TPSS predicts that In₂Si₂S₃O₃ [P1, #1] (+1% uniaxial strain along [001]) has a theoretical VBM–CBM gap of 1.88 eV.
SCAN+rVV10 predicts that AuAsTe₄ [C2/m, #12] has a theoretical VBM–CBM gap of 0.00 eV.
HSE06 hybrid DFT gives α-quartz SiO2 [P3221] a theoretical VBM–CBM gap of 7.70 eV. Measurements on it find a band gap of 8.9 eV (hexagonal, direct).
DD-r2SCANH predicts that LiAuRb₂Se₂ [C2/m, #12] has a theoretical VBM–CBM gap of 3.80 eV.
HSE06 hybrid DFT gives ordered MgHf₀.₅Zr₀.₅N₂ [P2/m, #10] a theoretical VBM–CBM gap of 2.11 eV.
r2SCAN meta-GGA gives NiPd₃Si₂ [P-4m2, #115] a theoretical VBM–CBM gap of 0.00 eV.
HSE06 hybrid DFT predicts that V₂HfBaO₈ [P-3m1, #164] (+2% biaxial strain in the (10-10) plane, other dimensions held) has a theoretical VBM–CBM gap of 4.52 eV.
HSE06 hybrid DFT predicts that V2Co3Ni [Cmmm] has a theoretical VBM–CBM gap of 0.00 eV.
DFT (PBEsol) predicts that AgCo₂Zr₂ [Immm, #71] has a theoretical VBM–CBM gap of 0.00 eV.
r2SCANh gives LiBeSb [P63mc] a theoretical VBM–CBM gap of 1.49 eV.
mBJ gives aluminum niobate [P2/c, #13] a theoretical VBM–CBM gap of 4.03 eV.
AM05 predicts that Ti₄Sc₂O₁₁ [C2/m, #12] has a theoretical VBM–CBM gap of 2.57 eV.
HSE06 hybrid DFT predicts that CdBe3Se3Te [R3m] has a theoretical VBM–CBM gap of 2.53 eV.
HSE06 hybrid DFT gives Ir₂Nb₃Zr₃ [R32, #155] (on the lattice of Ti3Nb3Ir2) a theoretical VBM–CBM gap of 0.00 eV.
rVV10 gives GaSeCl [P21/m] a theoretical VBM–CBM gap of 1.62 eV.
HSE06 hybrid DFT predicts that AgNO3 [R3c] has a theoretical VBM–CBM gap of 3.21 eV.
DFT (PBEsol) gives Nb5Mn [P4/mmm] a theoretical VBM–CBM gap of 0.00 eV.
DFT (PBEsol) gives ZrNa₂Cs₂S₃Se [P1, #1] a theoretical VBM–CBM gap of 2.96 eV.
AM05+U predicts that HgSe [Cmc21] has a theoretical VBM–CBM gap of 0.00 eV. In the lab, HgSe (F-43m) shows a band gap of 0.0 eV (zero-gap material).
HSE06 hybrid DFT gives Ga₃LaMg₄ [P4/mmm, #123] a theoretical VBM–CBM gap of 0.00 eV.
OFR2 predicts that VCdMgO₄ [Cm, #8] has a theoretical VBM–CBM gap of 0.78 eV.
r2SCAN+D3(BJ) predicts that CaSe₂ [Cmcm, #63] has a theoretical VBM–CBM gap of 0.00 eV.
MS2 gives SrKAs [F-43m, #216] (on the lattice of KSrP) a theoretical VBM–CBM gap of 1.58 eV.
HSE06 hybrid DFT predicts that GaAgY₄ [P4/mmm, #123] has a theoretical VBM–CBM gap of 0.00 eV.
SOGGA11 gives Zn₂AgMg [I-4m2, #119] a theoretical VBM–CBM gap of 0.00 eV.
r2SCAN+D4 predicts that ordered K₀.₅Rb₀.₅ClF [Cmcm, #63] has a theoretical VBM–CBM gap of 3.28 eV.
HSE12s+SOC gives CsK2Tl2H5 [C2/m] a theoretical VBM–CBM gap of 0.34 eV.
DFT-LDA gives B1 zirconium nitride (-1.2% uniaxial strain along [001]) a theoretical VBM–CBM gap of 0.00 eV. Measurements on unstrained ZrN (Fm-3m) find a band gap of 0 eV (a metal, no gap).
MN15-L predicts that Cd₆SeTe₅ [P3m1, #156] has a theoretical VBM–CBM gap of 0.86 eV.
HSE06 hybrid DFT gives SnGe3SeTe3 [Pm] (-1.5% biaxial strain in the (001) plane) a theoretical VBM–CBM gap of 0.35 eV.
evGW0@r2SCAN predicts that Cu2CdSiSeTe3 [Cm] has a theoretical VBM–CBM gap of 0.92 eV.
r2SCANh gives 1T-hafnium disulfide [P-3m1, #164] a theoretical VBM–CBM gap of 1.90 eV. In experiments on HfS2 (P-3m1), the band gap is 1.9 eV.